Simulation summary

cubic Pt$_3$NiRu$_4$P$_4$ (P$\bar{4}$3m) was studied in HSE06, where its VRH shear modulus G equals 110.2 GPa, its polycrystalline Young's modulus (Hill) equals 290.1 GPa, its second-order elastic constant C$_{11}$ equals 559.1 GPa, its second-order elastic constant C$_{12}$ equals 115.8 GPa, its second-order elastic constant C$_{44}$ equals 66.17 GPa and its isotropic Poisson ratio (VRH) equals 0.317.
CaO2 (C2/c) (+3% uniaxial strain along [010], other dimensions held) was studied in DD-RSH-CAM, where its calculated band gap equals 7.9 eV.
Within HSE06, famatinite (Cu$_3$SbS$_4$) (+0.8% biaxial strain in the (100) plane) is found to have a cell volume per atom of 20 Å3/atom. Experimentally, unstrained Cu3SbS4 (I-42m) has a volume of 19.49 Å³/atom (diffraction).
Within r²SCAN, rhombohedral Al$_3$GaNb$_2$ (R$\bar{3}$m) is found to have a theoretical density of 5.971 g/cc, a mean distance to the closest neighbouring atom of 2.682 Å, a length of lattice vector a of 5.128 Å, a lattice constant c of 12.32 Å and a ⟨d$_{NN}$⟩ (Nb site, 16-fold coordination) of 3.021 Å.
Within MACE-MPA-0+D3(BJ) (machine-learned potential), rhombohedral CdSbSe$_3$ (R$\bar{3}$) is found to have a second-order elastic constant C$_{44}$ of 5.21 GPa and an isotropic Poisson ratio (VRH) of 0.330.
tetragonal Al$_5$P$_2$As$_3$ (I$\bar{4}$m2) was studied in PBEsol, where its frequency of the lowest Γ-point optical mode (negative values denote imaginary frequencies) equals 74.43 cm-1, its average ε$_∞$ equals 9.009 and its isotropically averaged refractive index n(λ → ∞) equals 3.002.
hexagonal ZrTa$_3$C$_4$ (P$\bar{6}$m2) was studied in PBEsol, where its bulk modulus K equals 308 GPa.
CuIn2Cl4 (C2/m) was studied in r2SCAN+rVV10, where its cell volume per atom equals 24 Å3/atom.
tetragonal Al$_5$PtRu$_4$ (P4/mmm) was studied in LDA, where its cell volume per atom equals 13 Å3/atom.
Within r²SCAN, hexagonal SnZnBa (P6$_3$/mmc) is found to have a length of lattice vector a of 4.692 Å, a lattice constant c of 9.981 Å, a theoretical density of 5.611 g/cc and a mean distance to the closest neighbouring atom of 3.033 Å. When SnZnBa (P63/mmc) is measured, a = 4.699, c = 9.843 Å (diffraction).
Within r²SCAN, B4P2AsSb (Amm2) (at 10 GPa) is found to have a length of lattice vector a of 3.301 Å, a cell length b of 6.614 Å, a lattice constant c of 9.408 Å, a theoretical density of 4.881 g/cc, a mean distance to the closest neighbouring atom of 1.982 Å and a smallest first-neighbour distance of antimony of 2.133 Å.
Ag2Te2Se (C2/m) was studied in AM05, where its N(E) within ~0.2 eV of E$_F$ equals 0.552 states/eV per atom.